| crystal | space group | system | functional | remark | result | experiment |
|---|---|---|---|---|---|---|
| MgSnI₄Br₂ | - | 2D sheet | hybrid DFT (HSE06) | doubtful: it includes the strain energy of another functional's geometry | energy of mixing from MgSnBr6 and MgSnI6 as such sheets 3.372 meV/atom | - |
| YNbO₄ (yttrium niobate) | P2₁ | (100) face, thickness t = 10.4 Å | DFT-PBEsol | doubtful: it includes the strain energy of another functional's geometry | surface energy 1.0 J/m² | - |
| tistarite (titanium sesquioxide) | - | Sn(Ti) defect, 6.25% Sn-doped | DFT-PBEsol | - | lattice constant a 5.112 Å; lattice constant c 13.85 Å; mean distance from the doped site to its 6 nearest neighbours 2.294 Å; change in volume per atom 2.419 % | - |
| MgZnCd₄O₆ | Cm | - | SevenNet-l3i5 (machine-learned potential) | - | shear modulus (Hill average) 25.65 GPa; Young's modulus (Hill average) 71.07 GPa; highest zone-centre vibration of the computed cell 505.5 cm⁻¹; energy of mixing from Mg5ZnO6 and ZnCd5O6 in the P31m structure -1.481 meV/atom; Poisson's ratio (Hill average) 0.385; longitudinal speed of sound in a polycrystal 4.896 km/s | - |
| alpha-silver difluoride | - | - | rev-vdW-DF2 | - | volume 14 Å³ per atom | volume 13.80 Å³/atom (diffraction) |
| In₅AlAs₆ | Pmm2 | - | DFT-PBEsol | - | volume 27 Å³ per atom | - |
| FePd (iron palladium) | R-3m | (10-10) face, thickness t = 6.3 Å | AM05 | - | density of states within about 0.2 eV of the Fermi level 0.865 states/eV per atom; spin polarisation near the Fermi level -64.51 %; largest spin moment on one atom 3.148 μB | - |
| PdGa2Al2Ge | R3m | (11-20) surface, 8.6 Å film | DFT-PBE | - | work function 4.3 eV | - |
| KNbF₆ (potassium hexafluoroniobate) | P4₂/mcm | Mo(Nb) defect, 1/4 substitution | DFT-PBE | - | lattice constant a 5.347 Å; lattice constant c 9.964 Å; mean distance from the doped site to its 6 nearest neighbours 1.907 Å; change in volume per atom -0.240 % | - |
| NaSnSb | P6₃mc | - | LAK | - | theoretical gap between filled and empty levels 0.194 eV | - |
| ordered PbSi₀.₅Ge₀.₅Sn | P3m1 | - | DFT-PBEsol | - | density 6.517 g/cm³; mean distance to the nearest neighbour 2.695 Å; lattice constant a 4.456 Å; lattice constant c 11.15 Å; mean distance from Si to its 4 nearest neighbours 2.689 Å; mean distance from Pb to its 4 nearest neighbours 2.793 Å | - |
| NaAgTiWO₆ | R3 | - | CHGNet 0.3.0 (machine-learned potential) | - | shear modulus (Hill average) 35.56 GPa; Young's modulus (Hill average) 95.36 GPa; elastic constant C11 171.6 GPa; elastic constant C12 76.53 GPa; elastic constant C13 62.09 GPa; elastic constant C33 156.6 GPa | - |
| AuAgI2 | R3m | (11-20) surface, 9.1 Å film | PBE0@PBE | doubtful: the cells may differ in a second way, such as a distortion that only some of them made, so their differences needn't come from the stated change | theoretical band gap 3.4 eV | - |
| CrB-type molybdenum monoboride | - | (001) face, thickness t = 6.1 Å | DFT (r2SCAN) | - | mean distance to the nearest neighbour 2.031 Å; distance between the film's outermost nuclei 4.554 Å; shortest distance between two atoms 1.804 Å | - |
| ordered Mg₀.₆Zn₀.₄O | I4/mmm | (110) face, thickness t = 4.2 Å | B3LYP | - | theoretical smallest direct gap 4.386 eV | - |
| ZrTiCS | R3m | - | PET-MAD-S 1.6 (machine-learned potential) | - | volume 14 Å³ per atom | - |
| Co₂Cu | P-3m1 | (10-10) face, thickness t = 8.5 Å | MEAM (force field) | - | surface energy 1.8 J/m² | - |
| Ge₂Si | P-1 | B(Ge) defect (site 3 of 4), 1/16 substitution | DFT-PBE | - | theoretical widest gap near the Fermi level 0.321 eV; theoretical gap between filled and empty levels 0.000 eV | - |
| ordered Sr₀.₅Ca₀.₅TiO₃ | I-42m | (100) face, thickness t = 8.1 Å | DFT (r2SCAN) | - | ionization potential 6.4 eV | - |
| Ga2TeSe | R3m | sheet, 3 layers | HSE06@PBE | doubtful | ionization potential 4.8 eV | - |
| rock-salt TaC | Fm-3m | (110) surface, 11.1 Å film | DFT-PBE | - | density of states within about 0.2 eV of the Fermi level 0.378 states/eV per atom | - |
| argutite (germania) | - | - | DFT (LDA) | - | theoretical widest gap near the Fermi level 1.530 eV; theoretical gap between filled and empty levels 1.530 eV | band gap 4.6 eV (rutile, single crystal, spectroscopic ellipsometry) |
| 1T-hafnium diselenide | - | N(Se) defect, 1/18 substitution | PBE+D3(BJ) | - | theoretical widest gap near the Fermi level 0.450 eV; theoretical gap between filled and empty levels 0.000 eV | undoped HfSe2 (1T octahedral layered, P-3m1): band gap 1.13 eV |
| ordered In₀.₈Al₀.₁Ga₀.₁P₀.₆As₀.₄ | P1 | - | PET-OMAD-S (machine-learned potential) | - | shear modulus (Hill average) 29.57 GPa; Young's modulus (Hill average) 76.55 GPa; highest zone-centre vibration of the computed cell 364.5 cm⁻¹; energy of mixing from In4GaP3As2 and In4AlP3As2 in the Cm structure 0.205 meV/atom; Poisson's ratio (Hill average) 0.294; Vickers hardness (empirical estimate) 4.465 GPa | - |
| MnSe (manganese(II) selenide) | - | (001) surface slab, thickness ≈ 10 Å, Zn substituted for the outermost Mn | DFT-PBEsol | - | theoretical band gap 0.0 eV | - |
| Zn₃Cd₂HgS₆ | P1 | - | DFT (r2SCAN) | - | density 5.029 g/cm³; mean distance to the nearest neighbour 2.386 Å; lattice constant a 6.513 Å; lattice constant b 6.901 Å; lattice constant c 6.904 Å; mean distance from Hg to its 4 nearest neighbours 2.555 Å | - |
| B2 RuTi | Pm-3m | - | DFT (r2SCAN) | - | volume 14 Å³ per atom | volume 14.47 Å³/atom (diffraction) |
| HgIn | - | (11-20) surface slab, thickness ≈ 7 Å, Tl substituted for the outermost Hg | DFT-PBE | - | mean distance to the nearest neighbour 3.061 Å; height between the outermost atoms 5.636 Å; distance from a replaced site to the nearest atom of the rest of the film 3.124 Å | - |
| ordered InTe₀.₂₅Se₀.₂₅S₀.₅ | Cm | 2D sheet, 2L | PBE+D3(BJ) | - | mean distance to the nearest neighbour 2.597 Å; height between the outermost atoms 14.06 Å; mean spacing of the layers 8.423 Å | - |
| InGaO₃ II | - | (10-10) face, thickness t = 5.8 Å | SevenNet-l3i5 (machine-learned potential) | - | surface energy 0.8 J/m² | - |
| CoVTe₄ | P-6m2 | W(V) defect, 1/4 substitution | DFT (LDA) | - | density of states within about 0.4 eV of the Fermi level 0.728 states/eV per atom; spin polarisation near the Fermi level -7.76 %; net spin moment of the cell 1.411 μB; largest spin moment on one atom 0.524 μB | - |
| Sc₂InN₃ | P-3m1 | neutral Nᵢ defect, +3% equibiaxial strain in (0001) ∥ cubic {111}, supercell size: 24 atoms | DFT (LDA) | - | largest shift of a host atom 0.616 Å | - |